Calculated properties

Formula, Symmetry, System, Method, Remark, Result, experimental value
double perovskite strontium aluminum tantalate, Fm-3m, "In-for-Sr substitution (In(Sr)), substitution level 1/8", DFT-LDA, -, calculated largest eigenvalue gap in the neighborhood of the Fermi level 2.197 eV; calculated energy of the lowest unoccupied state relative to the highest occupied state 0.000 eV, -
Zr₂HfS₄Se₂, P-3m1, "neutral S antisite on the Se site (S(Se)), 36-atom host supercell", HSE06+D3(BJ), -, calculated largest eigenvalue gap in the neighborhood of the Fermi level 1.266 eV; calculated energy of the lowest unoccupied state relative to the highest occupied state 1.266 eV, -
GaS, R-3m, "Zn substituting for S, 1 in 14", DFT-LDA, -, calculated largest eigenvalue gap in the neighborhood of the Fermi level 0.297 eV; calculated energy of the lowest unoccupied state relative to the highest occupied state 0.000 eV, "GaS (3-layer polytype, R-3m): band gap 2.55 eV (film, room-temperature photoluminescence)"
Hg₂Cd₂STe₃, Pmm2, "neutral missing Cd atom (v(Cd)) (next to 2 S and 2 Te), 32-atom host supercell", HSE, -, calculated largest eigenvalue gap in the neighborhood of the Fermi level 0.705 eV; calculated energy of the lowest unoccupied state relative to the highest occupied state 0.000 eV, -
In2Ga3Al3P8, Pm, "Zn substituting for In (site 1 of 2), 1 in 4", HSE, -, calculated largest eigenvalue gap in the neighborhood of the Fermi level 1.952 eV; calculated energy of the lowest unoccupied state relative to the highest occupied state 0.000 eV, -
cesium tetraiodocadmate (Cs₂CdI₄), P2₁/m, "Al-for-Cd substitution (Al(Cd)), substitution level 1/4", HSE, -, calculated largest eigenvalue gap in the neighborhood of the Fermi level 2.328 eV; calculated energy of the lowest unoccupied state relative to the highest occupied state 1.231 eV; total spin magnetic moment of the cell 1 μB; largest single-site spin moment (m_max) 0.323 μB, -
copper selenophosphate (Cu₃PSe₄), Pmn2₁, -, r²SCAN, -, calculated largest eigenvalue gap in the neighborhood of the Fermi level 0.338 eV; calculated energy of the lowest unoccupied state relative to the highest occupied state 0.338 eV, "band gap 1.4 eV (powder, 295 K, diffuse reflectance)"
Zn₂MgTe₃, Cc, "Br-for-Te substitution (Br(Te)) (site 3 of 3), substitution level 1/18", HSE, -, calculated largest eigenvalue gap in the neighborhood of the Fermi level 2.229 eV; calculated energy of the lowest unoccupied state relative to the highest occupied state 0.000 eV, -
orthorhombic lanthanum tantalate, -, "Sn-for-Ta substitution (Sn(Ta)), substitution level 1/4", PBE0-1/3, doubtful, calculated largest eigenvalue gap in the neighborhood of the Fermi level 3.991 eV, -
AlB₄P₃As₂, R3m, "O-for-P substitution (O(P)) (site 1 of 3), substitution level 1/12", HSE, -, calculated largest eigenvalue gap in the neighborhood of the Fermi level 1.012 eV; calculated energy of the lowest unoccupied state relative to the highest occupied state 0.000 eV, -
Hg₃Cd₂S₃Se₂, Imm2, -, HSE, -, calculated largest eigenvalue gap in the neighborhood of the Fermi level 0.725 eV; calculated energy of the lowest unoccupied state relative to the highest occupied state 0.725 eV, -
ZrHf₃S₂Se₆, -, two-dimensional (2D) nanosheet, DFT-LDA, -, calculated largest eigenvalue gap in the neighborhood of the Fermi level 0.596 eV; calculated energy of the lowest unoccupied state relative to the highest occupied state 0.596 eV, -
SnGe₃Se₈, C2, "P-for-Se substitution (P(Se)) (site 4 of 4), substitution level 1/24", HSE, doubtful, calculated largest eigenvalue gap in the neighborhood of the Fermi level 1.427 eV, -
cesium trifluoromethoxide (CsCOF₃), P2₁/c, -, GGA-PBEsol, -, calculated largest eigenvalue gap in the neighborhood of the Fermi level 6.215 eV; calculated energy of the lowest unoccupied state relative to the highest occupied state 6.215 eV, -
Ga₃InP₃As, Amm2, "Ge-for-Ga substitution (Ge(Ga)) (next to 1 As and 3 P), substitution level 1/12", HSE, -, calculated largest eigenvalue gap in the neighborhood of the Fermi level 1.179 eV; calculated energy of the lowest unoccupied state relative to the highest occupied state 0.000 eV, -
PbUO₄, Pbcm, "Ga-for-Pb substitution (Ga(Pb)), substitution level 1/4", HSE, doubtful, calculated largest eigenvalue gap in the neighborhood of the Fermi level 1.668 eV, -
RbVP2S7, C2, "neutral P interstitial, 33-atom cell", r2SCANh, -, calculated largest eigenvalue gap in the neighborhood of the Fermi level 1.657 eV; calculated energy of the lowest unoccupied state relative to the highest occupied state 1.657 eV; total spin magnetic moment of the cell 5 μB; largest single-site spin moment (m_max) 1.826 μB, -
CdLiRbS₂, C2/m, "neutral missing Li atom (v(Li)), 30-atom host supercell", HSE, "doubtful: a missing or small moment may come from starting with too little spin, or none", calculated largest eigenvalue gap in the neighborhood of the Fermi level 2.858 eV; calculated energy of the lowest unoccupied state relative to the highest occupied state 0.000 eV, -
Sn₂CdPbSe₄, P-1, -, r²SCAN, -, calculated largest eigenvalue gap in the neighborhood of the Fermi level 0.623 eV; calculated energy of the lowest unoccupied state relative to the highest occupied state 0.623 eV, -
Ga₂SeS, Pmn2₁, -, r2SCAN+D3(BJ), -, calculated largest eigenvalue gap in the neighborhood of the Fermi level 1.720 eV; calculated energy of the lowest unoccupied state relative to the highest occupied state 1.720 eV, -
zinc gallate (ZnGa₂O₄), Imma, -, HSE, -, calculated largest eigenvalue gap in the neighborhood of the Fermi level 3.375 eV; calculated energy of the lowest unoccupied state relative to the highest occupied state 3.375 eV, -
Zn₂Si₃O₈, C2/m, -, GAM, -, calculated largest eigenvalue gap in the neighborhood of the Fermi level 3.331 eV; calculated energy of the lowest unoccupied state relative to the highest occupied state 3.331 eV, -
ZnCaBaSb₂, Cmc2₁, "neutral Zn antisite on the Ca site (Zn(Ca)), 30-atom host supercell", DD-r2SCANH, -, calculated largest eigenvalue gap in the neighborhood of the Fermi level 0.701 eV; calculated energy of the lowest unoccupied state relative to the highest occupied state 0.701 eV, -
MgSn4ZnO6, -, "neutral Sn vacancy (site 1 of 4) in a sheet, 36-atom cell", r²SCAN, -, calculated largest eigenvalue gap in the neighborhood of the Fermi level 1.738 eV; calculated energy of the lowest unoccupied state relative to the highest occupied state 0.905 eV, -
Ag₂MgGeTe₄, I-42m, "neutral Mg antisite on the Ge site (Mg(Ge)), 32-atom host supercell", HISS, doubtful, calculated largest eigenvalue gap in the neighborhood of the Fermi level 0.676 eV, -
CBTS (BaCu₂SnS₄), P3₁21, "Br-for-S substitution (Br(S)) (site 1 of 2), substitution level 1/12", r2SCAN+D3(BJ), doubtful, calculated largest eigenvalue gap in the neighborhood of the Fermi level 0.283 eV, "undoped BaCu2SnS4 (P3121): band gap 1.96 eV (powder, 295 K, diffuse reflectance)"
HfBa₂OS₃, Immm, "As-for-S substitution (As(S)) (next to 1 Hf), substitution level 1/15", r2SCAN+rVV10, -, calculated largest eigenvalue gap in the neighborhood of the Fermi level 0.854 eV; calculated energy of the lowest unoccupied state relative to the highest occupied state 0.854 eV, -
CoSrAsO₆, P312, -, HSE, -, calculated largest eigenvalue gap in the neighborhood of the Fermi level 1.967 eV; calculated energy of the lowest unoccupied state relative to the highest occupied state 1.967 eV; largest single-site spin moment (m_max) 1.653 μB, -
ZrBrCl, -, "Se-for-Cl substitution (Se(Cl)) in a sheet, x_Se = 8.33%", HISS, "doubtful: the step to a band edge, which was taken from another method's bands, may not hold here", calculated largest eigenvalue gap in the neighborhood of the Fermi level 1.085 eV; calculated energy of the lowest unoccupied state relative to the highest occupied state 1.085 eV, -
MnZnTi2O6, R3, "Cd substituting for Zn, 1 in 4", r²SCAN, -, calculated largest eigenvalue gap in the neighborhood of the Fermi level 1.754 eV; calculated energy of the lowest unoccupied state relative to the highest occupied state 1.754 eV, -
ZnBe₃S₂Se₂, Cmm2, "neutral Se antisite on the Be site (Se(Be)) (site 2 of 2), 32-atom host supercell", HSE, -, calculated largest eigenvalue gap in the neighborhood of the Fermi level 2.024 eV; calculated energy of the lowest unoccupied state relative to the highest occupied state 2.024 eV, -
rutile tin dioxide, -, "Ti-for-Sn substitution (Ti(Sn)), substitution level 1/8", r2SCAN+D3(BJ)-ATM, -, calculated largest eigenvalue gap in the neighborhood of the Fermi level 2.382 eV; calculated energy of the lowest unoccupied state relative to the highest occupied state 2.382 eV, "undoped SnO2 (rutile, P42/mnm): band gap 3.8 eV (powder, UV-vis-NIR diffuse reflectance)"